First-principles data

CsCdBr3 (P63/mmc)
functional: PET-MAD-S 1.6+D3(BJ) (machine-learned potential)
V/N: 33.8 Å^3/atom
measured: CsCdBr3 (P63mc): volume 34.87 Å³/atom (293 K, diffraction)

KSnSb (P6<sub>3</sub>mc)
functional: PBEsol
ΔH<sub>f</sub>: -0.33 eV per atom

Zr<sub>2</sub>N (P4<sub>2</sub>/mnm)
functional: LDA
calculated VBM–CBM gap: 0.00 eV

GaAl<sub>2</sub>PAs<sub>2</sub> (Imm2)
functional: PET-OMAD-S (machine-learned potential)
ΔH<sub>f</sub>: -0.42 eV per atom

HfTiSi<sub>2</sub>C<sub>4</sub> (P3m1), 1/1 superlattice
functional: MS2
calculated VBM–CBM gap: 1.14 eV

Cr2Se2Te, sheet
functional: HSE06
remark: doubtful
CBM depth below vacuum: 5.10 eV

Ni3Sn2BiSb (Pm), 2 + 2 superlattice
functional: PBEsol
electronic DOS in a window of about ±0.4 eV centered on the Fermi energy: 0.443 states/eV per atom

Ga<sub>2</sub>TeSe, two-dimensional crystal, two monolayers in the same orientation, tellurium above selenium
functional: r2SCAN+D3(BJ)
bilayer E<sub>bind</sub> per unit area: 0.161 J m⁻²

ZnHgSTe (P3m1)
functional: LDA
ΔH<sub>f</sub>: -0.35 eV per atom

IrO<sub>2</sub> (iridium(IV) oxide), two-dimensional crystal
functional: LDA
work function: 6.53 eV

VMoSSeTe<sub>2</sub> (P3m1), 1/1 superlattice
functional: r2SCAN+rVV10
electronic DOS in a window of about ±0.4 eV centered on the Fermi energy: 0.195 states/eV per atom
spin polarization near E<sub>F</sub>: -27.69 %
highest spin magnetic moment among all atomic sites: 1.042 μ_B

LaTeBr (Pnma)
functional: PBEsol
calculated VBM–CBM gap: 0.59 eV

GaAlAsP (Pc), 2/2 superlattice
functional: PBEsol
hole effective mass m<sub>h</sub>* harmonically averaged over directions: 0.247 m_0

Cs<sub>2</sub>IBr (P4/mmm), 1/1 superlattice
functional: PBE+D3(BJ)
CBM effective mass: 0.29 m_0

Mg<sub>4</sub>ZnCdAs<sub>4</sub> (P-4m2), 1/1 superlattice
functional: PET-OMat-S (machine-learned potential)
V/N: 21.1 Å^3/atom

BiSbS<sub>3</sub>, two-dimensional crystal, bilayer, 180° twist, S on top of S
functional: HSEsol
calculated lowest direct bandgap: 1.337 eV